Calculated properties

- TiAlO3(11-20) [R3c], film thickness 7.4 Å: MACE-MPA-0 (machine-learned potential) γ_surf 1.2 J/m2
- Hg2Mg3S2Te3 [Cm]: GGA-PBEsol volume per atom 30 Å³/atom
- ordered Sn0.5Ge0.5(100) [Pmna], slab thickness 6.4 Å, H-passivated: PET-MAD-S 1.6 (machine-learned potential) surface energy γ relative to the bulk crystal and gas-phase H2 0.453 J/m2
- C49-titanium disilicide: r²SCAN DOS within ~0.4 eV of E_F 0.257 states/eV per atom
- KScO2 [R-3m], (11-20) surface, 9.6 Å film: r²SCAN electron affinity χ 0.7 eV
- K3GaP2(110) [C2/c], film thickness 7.3 Å: HSE06@PBE IP 4.0 eV
- Co6Pd(100) [C2/m], film thickness 8.4 Å: vdW-DF-C09 magnetic moment 1.5 μB per atom
- MgCdZn2O4 [Cm], (010) surface, 5.0 Å film: MACE-MPA-0 (machine-learned potential) γ_surf 0.9 J/m2
- LaNi2Ge2 [I4/mmm]: r²SCAN (remark: doubtful: it includes the strain energy of another functional's geometry) formation enthalpy -0.7 eV atom⁻¹
- MgS [P63mc], Ag substituting for Mg (site 1 of 2), 1 in 16: LDA (remark: doubtful: the moment doesn't fit the electron count, so bands are partly filled on this k-mesh) net μ_spin per cell 0.825 μB, largest atomic spin magnetic moment 0.174 μB
- TaMo2 [Fmmm], (100) surface, 9.5 Å film: EAM (force field) γ_surf 2.5 J/m2
- zinc-blende SiGe [F-43m], neutral Si vacancy, 54-atom cell: LDA calculated HOMO-LUMO energy gap ΔE_HL 0.000 eV
- α-quartz GeO2 [P3121]: optB88-vdW calculated E_gap 3.0 eV [experimental value: band gap = 6.6 eV (hexagonal, quartz type)]
- MoP2 (molybdenum diphosphide) [C2/m]: GGA-PBEsol unit cell dimension a 8.444 Å, cell parameter along the b axis 3.127 Å, c-axis lattice parameter 7.451 Å, crystal density 6.108 g/cm3, average nearest-neighbor distance 2.381 Å, angle β between the conventional lattice vectors a and c 119.2 ° [experimental value: c = 7.472 Å (X-ray diffraction, on the paper's own axes)]
- W4Se7Te [P3m1], neutral Se vacancy (site 6 of 7), 36-atom cell: HSE06@PBE calculated maximum gap around the Fermi energy 0.960 eV, calculated HOMO-LUMO energy gap ΔE_HL 0.960 eV
- YAgMg [P31m], neutral Mg vacancy (9-fold site), 27-atom cell: r²SCAN DOS within ~0.4 eV of E_F 0.841 states/eV per atom